{"compound": "layered hexagonal AlN", "space_group": "P63/mmc", "method": "r²SCAN+D4", "calculated band gap [eV]": 4.10, "experimental value": "AlN (P63mc): band gap 6.02 eV (298 K, direct)"}
{"compound": "trirutile lithium hexafluorotitanate", "system": "biaxial ε∥ = -1.5%, (001) plane", "method": "DFT-PBEsol", "mean atomic volume [Å3/atom]": 10.4, "experimental value": "unstrained Li2TiF6 (P42/mnm): volume 10.64 Å³/atom (diffraction)"}
{"compound": "HfTa2ZrSi4", "space_group": "#25", "system": "biaxial ε∥ = -2%, (001) plane", "method": "rev-vdW-DF2", "mean atomic volume [Å3/atom]": 17.1}
{"compound": "WZ indium monophosphide", "method": "DFT-PBEsol", "mean atomic volume [Å3/atom]": 25.4, "experimental value": "InP (F-43m): volume 25.27 Å³/atom (diffraction)"}
{"compound": "Sr2HfTiO6", "space_group": "Amm2", "method": "DFT-PBEsol", "lowest zone-center optical phonon frequency (negative if imaginary) [cm-1]": 72.93, "average high-frequency dielectric constant": 4.920, "orientationally averaged refractive index in the long-wavelength limit": 2.218}
{"compound": "Al2PAs", "space_group": "P3m1", "method": "DFT-HSE06", "calculated band gap [eV]": 2.46}
{"compound": "Pd2Ni2SiGe3", "space_group": "#6", "system": "biaxial ε∥ = -1%, (001) plane", "method": "DFT-PBEsol", "longest center-to-vertex distance in the Pd coordination polyhedron [Å]": 2.897, "out-of-plane strain ε⊥ for the (001) orientation [%]": 1.151}
{"compound": "ditantalum pentoxide", "space_group": "#65", "method": "DFT-PBEsol", "unit-cell parameter a [Å]": 3.845, "b lattice parameter [Å]": 13.02, "lattice constant c [Å]": 3.866, "ρ_calc [g/cm³]": 7.584, "mean nearest-neighbor separation [Å]": 1.936, "experimental value": "Ta2O5 (orthorhombic): density 8 g/cm³"}